Ag₂I₆InY in R3
functional: PBEsol
cell volume per atom: 35.6 Å^3/atom

chalcopyrite CuSe₂Tl
functional: LDA
cell volume per atom: 24.2 Å^3/atom
observed: volume = 24.81 Å³/atom (diffraction)

Ga₂LaPdZn in I-4m2
functional: PBEsol
cell volume per atom: 19.1 Å^3/atom

ordered Mg₀.₂Zn₀.₈S in R-3m
functional: PBEsol
cell volume per atom: 16.1 Å^3/atom

Ge₄Ni₂Ru in R-3m
functional: LDA
cell volume per atom: 14.6 Å^3/atom

Al₅RhZr in P4/mmm
functional: MS2
cell volume per atom: 16.9 Å^3/atom

MoN in P63/mmc, +0.75% uniaxial strain along [0001]
functional: r2SCAN
cell volume per atom: 10.0 Å^3/atom
observed: unstrained MoN (P63mc): volume = 10.01 Å³/atom (diffraction)

Nb2Ru3In in P4/mmm
functional: PET-MAD-S 1.6 (machine-learned potential)
cell volume per atom: 16.3 Å^3/atom

alpha-GeTe in R3m, +0.5% biaxial strain in the (0001) plane
functional: mBEEF
cell volume per atom: 26.5 Å^3/atom
observed: unstrained GeTe (Fm-3m): volume = 27.27 Å³/atom (diffraction)

K2CaCl4 in C2/m
functional: r2SCAN
cell volume per atom: 28.8 Å^3/atom

AsCa₄Mg₂Sb₃ in Cm
functional: WC
cell volume per atom: 28.5 Å^3/atom

Ga₃Ge₂IrMg₃ in P-62m
functional: mBEEF
cell volume per atom: 17.3 Å^3/atom

KInC2O6 in R-3
functional: HSE06
cell volume per atom: 13.4 Å^3/atom

Rh3Pt3Au2Zn4 in I4/mmm, -2.4% uniaxial strain along [001]
functional: SevenNet-0 (machine-learned potential)
cell volume per atom: 15.1 Å^3/atom

Co₃Zn in P-6m2
functional: MACE-MPA-0 (machine-learned potential)
cell volume per atom: 11.7 Å^3/atom

CuHgLiS₄Si in I-4
functional: r2SCAN+SOC
cell volume per atom: 19.8 Å^3/atom

F₃RbTa in Pm-3m, -2.25% biaxial strain in the (001) plane
functional: r2SCAN+SOC
cell volume per atom: 15.7 Å^3/atom

GeMg₂N₄Si in Pc
functional: r2SCAN
cell volume per atom: 11.2 Å^3/atom

NbW3 in P4/mmm
functional: SOGGA
cell volume per atom: 16.0 Å^3/atom

Ni₃Sn in P6₃/mmc, +1.6% biaxial strain in the (0001) plane
functional: PBEsol
cell volume per atom: 12.7 Å^3/atom
observed: unstrained Ni3Sn (P63/mmc): volume = 12.89 Å³/atom (diffraction)

CrIr3 in Pm-3m, +1% uniaxial strain along [111]
functional: optB86b-vdW
cell volume per atom: 13.9 Å^3/atom

2H-aluminum phosphide, at 2 GPa
functional: r2SCAN
cell volume per atom: 20.1 Å^3/atom

ordered Mg₀.₅Cd₀.₅O in Pmmn
functional: SCAN
cell volume per atom: 11.2 Å^3/atom

BeS₂ in Pa-3
functional: PET-OMat-S (machine-learned potential)
cell volume per atom: 14.2 Å^3/atom

SnSe (tin selenide) in I4/m
functional: PBEsol
cell volume per atom: 31.7 Å^3/atom
observed: SnSe (Fm-3m): volume = 27.27 Å³/atom (diffraction)

Co4AgRuAl4 in P2/m
functional: SevenNet-0 (machine-learned potential)
cell volume per atom: 13.6 Å^3/atom

MnCoF6 in R-3
functional: PBEsol
remark: not the ground state
cell volume per atom: 12.1 Å^3/atom

ordered Sn₀.₁₂₅Si₀.₈₇₅ in P3m1, +3.6% biaxial strain in the (0001) plane
functional: GFN1-xTB (tight binding)
cell volume per atom: 24.4 Å^3/atom

Mg₄MnSe₂Te₃ in Imm2
functional: HSE06
remark: not the ground state
cell volume per atom: 30.4 Å^3/atom

IrNb in P4/mmm, -0.5% uniaxial strain along [100]
functional: PET-OMAD-S (machine-learned potential)
cell volume per atom: 15.5 Å^3/atom
observed: unstrained IrNb (P4/mmm): volume = 15.66 Å³/atom (diffraction)

delafossite CuAlO2 in R-3m, +1.6% uniaxial strain along [11-20]
functional: PET-OMat-S (machine-learned potential)
cell volume per atom: 10.3 Å^3/atom
observed: unstrained CuAlO2 (R-3m): volume = 10.04 Å³/atom (diffraction)

ordered Mg₀.₅Hg₀.₅S in R-3m, +1% biaxial strain in the (0001) plane
functional: SCAN+rVV10
cell volume per atom: 24.0 Å^3/atom